DFT results

Crystal & Symmetry & Case & Method & Remark & Result & experiment \\
\hline
AgCo₄NbTi₂ & P2/m & - & PET-OMat-S (machine-learned potential) & - & mean atomic volume 14 A^3/atom & - \\
Ca₂Ge₃MnNi₄ & C222 & Y(Ca), 1/6 substitution & SevenNet-l3i5 (machine-learned potential) & not the ground state & ΔE_sub -0.8 eV & - \\
alpha-zirconium chloronitride & - & - & evGW0@PBEsol & - & calculated Eg (direct) 3.129 eV & ZrNCl (R-3m): smallest direct gap 3.4 eV (at an unstated temperature, by optical absorption) \\
ordered Cd₀.₅Zn₀.₅O & P4̄m2 & Al(Zn), 1/8 substitution & PBEsol & - & ΔE_sub -3.8 eV & - \\
BaCrO4 & I41/amd & (110) surface, 5.6 Å film & HSE12 & - & calculated Eg (direct) 4.825 eV & bulk BaCrO4 (Pnma): band gap 2.63 eV (powder, UV-visible diffuse reflectance) \\
BaFeSi₃ & - & slab model of the (100) surface, thickness ≈ 8 Å, indices referred to the ordered cell & HSE06 & - & DOS within ~0.2 eV of EF 0.199 states/eV per atom; spin polarization near the Fermi level 21.33 %; largest on-site spin moment 2.788 Bohr magnetons & - \\
Ti2MoPd & Fm-3m & - & HSE12s & - & DOS within ~0.2 eV of EF 0.334 states/eV per atom; average vF 4.124 10⁵ m/s & - \\
BiPSr₂Zn (010) & P2₁/m & film thickness 8.9 Å & PBEsol+D3(BJ) & doubtful: it includes the strain energy of another functional's geometry & surface energy 1.0 J m⁻² & - \\